First-principles data

At the HSE06 level, Hf4Ru [I4/m] (at 6 GPa) shows a density of states within about 0.2 eV of the Fermi level of 0.839 states/eV per atom. According to optB88-vdW, BaAgP [P63/mmc] has a volume of 26.9 Å³/atom. In the lab, it shows a volume of 25.76 Å³/atom (diffraction). At the PBEsol level, Zr2AgAl3 intermetallic [R-3m] (remark: without LO-TO splitting) shows a highest zone-center phonon frequency of 459 cm-1. According to PET-MAD-S 1.6 (machine-learned potential), AgHg2InTe3Se [Cm] has a shear modulus (Hill average) of 11.32 GPa, a Young's modulus (Hill average) of 31.00 GPa, a highest zone-centre vibration of the computed cell of 183.9 cm⁻¹, an energy of mixing from AgHg2InSe4 and AgHg2InTe4 in the I-42m structure of 4.494 meV/atom, a Poisson's ratio (Hill average) of 0.370 and a longitudinal speed of sound in a polycrystal of 2.840 km/s. At the rVV10 level, NbOIBr2 [C2] (remark: doubtful: two programs disagree under rVV10) shows a mean electron effective mass of 4.23 m_e. According to r²SCAN, Cd5S3Te2 [C2] has a formation energy of -0.70 eV/atom. At the SG4 level, AgAuTlBiCl6 [R3] (remark: doubtful: it includes the strain energy of another functional's geometry) shows a formation energy of -0.59 eV/atom. According to PET-OMAD-S (machine-learned potential), AgZnIn [F-43m] has a shear modulus (Hill average) of 3.93 GPa, a Young's modulus (Hill average) of 11.56 GPa, an elastic constant C11 of 69.47 GPa, an elastic constant C12 of 65.47 GPa, an elastic constant C44 of 6.15 GPa and a Poisson's ratio (Hill average) of 0.471. According to optPBE-vdW, RbKAg2Se2 (rubidium potassium silver selenide) [P-3m1] has a shear modulus (Hill average) of 16.32 GPa, a Young's modulus (Hill average) of 41.05 GPa, an elastic constant C11 of 71.44 GPa, an elastic constant C12 of 31.71 GPa, an elastic constant C13 of 12.86 GPa and an elastic constant C33 of 29.59 GPa. At the r2SCAN+SOC level, V3Al intermetallic [Pm-3n] shows a net magnetic moment of 0.44 μB/atom. According to optB88-vdW, SnPb3C2Ge2 [Pmm2] has a density of states within about 0.2 eV of the Fermi level of 0.281 states/eV per atom. According to HSE06, Zr4CoPd [I422] has a calculated band gap of 0.00 eV. At the HSE06 level, InPt2Si2 (indium platinum silicide) [C2/m] shows a lowest optical phonon at the zone centre (negative if imaginary) of 54.46 cm⁻¹. According to PBEsol, Pb2ZrHfO6 [R3m] (remark: without LO-TO splitting) has a highest zone-center phonon frequency of 797 cm-1. At the HSE06+BSE level, Ca3WO6 (calcium tungsten oxide) [C2/m] (uniaxial [100] strain of -3%) shows a binding energy of the lowest direct exciton of 1.142 eV, an energy of the lowest bright exciton of 3.949 eV and a refractive index at 589 nm with excitons of 2.181. At the HISS level, Cu3Ir4Si2 [P-3m1] shows a volume of 12.5 Å³/atom. According to optB88-vdW, CuPtSn8 intermetallic [C222] has a density of states within about 0.4 eV of the Fermi level of 0.424 states/eV per atom. At the PBEsol level, Ca6SeS5 [C2/m] shows a formation energy of -2.19 eV/atom. At the ωB97X level, MgCu2SiS4 [I-42m] shows a calculated band gap of 7.78 eV. Measurements on MgCu2SiS4 (orthorhombic, Pmn21) find a band gap of 3.2 eV. According to PET-OMAD-S+D3(BJ) (machine-learned potential), ZrS2 (zirconium sulfide) [R-3m] has a lowest optical phonon at the zone centre (negative if imaginary) of 164.6 cm⁻¹. At the r²SCAN level, LaAs2O4I [P4/mmm] shows a density of states within about 0.2 eV of the Fermi level of 0.063 states/eV per atom. According to LDA, VMn3 intermetallic [Pm-3m] has a density of states within about 0.2 eV of the Fermi level of 1.457 states/eV per atom and a mean Fermi velocity of 3.744 10⁵ m/s. At the LAK level, B35 FeGe (+1.5% (10-10) biaxial strain) shows a net magnetic moment of 1.23 μB/atom. As measured, unstrained FeGe (cubic B20, P213) has a saturation moment per atom of 0.5 μB. At the PBEsol level, AgCNTe [Pnnm] shows a lowest optical phonon at the zone centre (negative if imaginary) of 12.85 cm⁻¹. According to r²SCAN, Ta2MoN3 (tantalum molybdenum nitride) [R32] (uniaxial [0001] strain of +2%) (remark: without LO-TO splitting) has a highest zone-center phonon frequency of 572 cm-1. At the r²SCAN level, YPt3P (yttrium platinum phosphide) [P4mm] ((001) plane strained biaxially by -3%, remaining dimensions unchanged) shows a lowest optical phonon at the zone centre (negative if imaginary) of 87.06 cm⁻¹. At the HSE03 level, antiperovskite Mn4N [Pm-3m] (under 3 GPa) shows a lowest optical phonon at the zone centre (negative if imaginary) of 204.5 cm⁻¹. At the PBEsol level, CsNiH (cesium nickel hydride) [Cmcm] shows a volume of 21.9 Å³/atom. According to PET-MAD-S 1.6 (machine-learned potential), SrAl4S7 (strontium aluminum sulfide) [C2/c] (uniaxial [010] strain of -2%) has an energy relative to the unstrained cell of 1.839 meV/atom and a uniaxial stress, positive in tension of -1.226 GPa. According to PBEsol, Cd6S3Se2Te [P3m1] has a volume of 27.3 Å³/atom. According to r²SCAN, Lu3O4Br [P4/mmm] has a lowest optical phonon at the zone centre (negative if imaginary) of -48.36 cm⁻¹, a mean electronic relative permittivity of 4.151, a long-wavelength refractive index (mean over directions) of 2.038 and a birefringence (extraordinary less ordinary index) of -0.172. According to PET-OMat-S (machine-learned potential), Mg5ZnO6 (magnesium zinc oxide) [R32] (-1% (0001) biaxial strain) has a volume of 11.3 Å³/atom.